Computed values

crystal; symmetry; method; result; experiment
Cr2AlC MAX phase; P63/mmc; revPBE+D3; "orientation-averaged shear modulus G 150 GPa; orientation-averaged Young's modulus 357 GPa; Poisson's ratio of a randomly oriented polycrystal 0.195; second-order elastic constant C11 384 GPa; second-order elastic constant C12 75.8 GPa; second-order elastic constant C13 112 GPa"; shear modulus = 116 GPa (211 MAX phase), Young's modulus = 285 GPa (ceramic), Poisson's ratio = 0.2
CsCl-type ZrRu; -; vdW-DF3-opt2; magnetization M 0.00 μ_B/atom; -
Cd4As2Br3; Pa-3; RPBE; ΔHf -0.52 eV atom⁻¹; -
orthorhombic calcium magnesium silicide; Pnma, no. 62; AM05; atomic volume 22.3 Å^3/atom; volume = 22.93 Å³/atom (296 K, diffraction)